First-principles data

DFT-PBEsol predicts that Mg₂SnS₂Te [P3m1] has an average volume per atom of 22.1 Å³ per atom.
MACE-MPA-0+D3(BJ) (machine-learned potential) predicts that ScHTeSe [Cmc2₁] (remark: doubtful: it relaxed to a cell whose proportions differ from the given one's by over 8%) has an average volume per atom of 22.2 Å³ per atom.
r2SCAN+D3(BJ)-ATM predicts that ZrTaRu2 [P4/mmm] (-1.2% uniaxial strain along [100]) has an average volume per atom of 16.3 Å³ per atom.
Experiment gives unstrained CO2 (Pa-3) a volume of 14.82 Å³/atom (150 K, diffraction). rVV10 gives CO₂ [Pbcn] ((100) plane strained biaxially by -1.5%) an average volume per atom of 14.0 Å³ per atom.